Calculated properties

Within LDA, θ-Al$_2$Cu (I4/mcm, tetragonal) is found to have a volume of 14.0 Å³ per atom. Measurements on Al2Cu (I4/mcm) find a volume of 14.96 Å³/atom (diffraction). Within PET-OMat-S (machine-learned potential), C15 LaRh$_2$ is found to have a volume of 19.0 Å³ per atom. As measured, LaRh2 (Fd-3m) has a volume of 18.63 Å³/atom (diffraction). Zr$_2$Ni (I4/mcm, tetragonal) (6 GPa) was studied in PET-OMAD-S (machine-learned potential), where its volume equals 16.8 Å³ per atom. As measured, Zr2Ni (I4/mcm) at ambient pressure has a volume of 18.47 Å³/atom (diffraction). Within BLYP, Ti$_2$AlN (P6$_3$/mmc, hexagonal) ((0001) plane strained biaxially by -1%) is found to have a volume of 13.6 Å³ per atom. Within r2SCAN, hcp Zn (P6$_3$/mmc, hexagonal) is found to have a volume of 14.6 Å³ per atom. Measurements on Zn (P63/mmc) find a volume of 15.21 Å³/atom (diffraction). Within LDA, YNiSb (F-43m) (-1.5% uniaxial strain along [001]) is found to have a volume of 19.7 Å³ per atom. Measurements on unstrained YNiSb (F-43m) find a volume of 20.96 Å³/atom (diffraction). Within PBE, Al3AsSb2 (I-4m2) is found to have a volume of 27.9 Å³ per atom. Mo (Im-3m) was studied in LAK, where its volume equals 16.3 Å³ per atom. Experiment gives it a volume of 15.59 Å³/atom (diffraction). Within PBEsol, NaCl-type NaBr is found to have a volume of 25.9 Å³ per atom. When it is measured, the volume is 26.65 Å³/atom (305 K, diffraction). Within MEAM (force field), alpha-Ti (P6$_3$/mmc, hexagonal) is found to have a volume of 17.6 Å³ per atom. Experimentally, it has a volume of 17.64 Å³/atom (diffraction). MgCu2-type BaPd$_2$ was studied in PET-OMAD-S (machine-learned potential), where its volume equals 20.7 Å³ per atom. GaP was studied in GFN1-xTB (tight binding), where its volume equals 22.5 Å³ per atom. Measurements on GaP (F-43m) find a volume of 20.24 Å³/atom (diffraction). ordered Ga$_{0.25}$Al$_{0.75}$N (I$\bar{4}$2m, tetragonal) ((100) plane strained biaxially by -3%) was studied in PBEsol, where its volume equals 10.4 Å³ per atom. Within PET-OMat-S (machine-learned potential), Au ((001) plane strained biaxially by +2%) is found to have a volume of 17.9 Å³ per atom. As measured, unstrained Au (Fm-3m) has a volume of 16.96 Å³/atom (diffraction). Within Stillinger-Weber (force field), ZnSe ((001) plane strained biaxially by -0.75%) is found to have a volume of 22.6 Å³ per atom. Experimentally, unstrained ZnSe (F-43m) has a volume of 22.55 Å³/atom (diffraction). Within LDA, TiS (P$\bar{6}$m2, hexagonal) is found to have a volume of 14.1 Å³ per atom. Experimentally, TiS (R-3m) has a volume of 14.86 Å³/atom (diffraction). Within PBEsol, Lu$_2$HfB$_6$ (R$\bar{3}$m, rhombohedral) is found to have a volume of 10.5 Å³ per atom. BN (F$\bar{4}$3m, cubic) (uniaxial strain ∥ [001]: +1.2%) was studied in PBE, where its volume equals 6.0 Å³ per atom. Experimentally, unstrained BN (F-43m) has a volume of 5.91 Å³/atom (diffraction). Within Stillinger-Weber (force field), zinc-blende ZnS (F-43m) (-2% biaxial strain in the (001) plane) is found to have a volume of 19.5 Å³ per atom. Experiment gives unstrained ZnS (F-43m) a volume of 19.78 Å³/atom (diffraction). cubic Rb$_2$S (4 GPa) was studied in PET-MAD-S 1.6+D3(BJ) (machine-learned potential), where its volume equals 32.6 Å³ per atom. In the lab, Rb2S (Fm-3m) at ambient pressure shows a volume of 37.31 Å³/atom (diffraction). Pb$_2$MgS$_3$ (P$\bar{3}$m1, trigonal) was studied in PBEsol, where its volume equals 22.9 Å³ per atom. Within PBE, Ti$_3$Ta$_3$Al$_2$ (R32, rhombohedral) is found to have a volume of 17.2 Å³ per atom. WGeC$_2$ (R3m, rhombohedral) was studied in PBEsol, where its volume equals 12.4 Å³ per atom. LiBaAs (P$\bar{6}$m2, hexagonal) was studied in LDA, where its volume equals 25.5 Å³ per atom.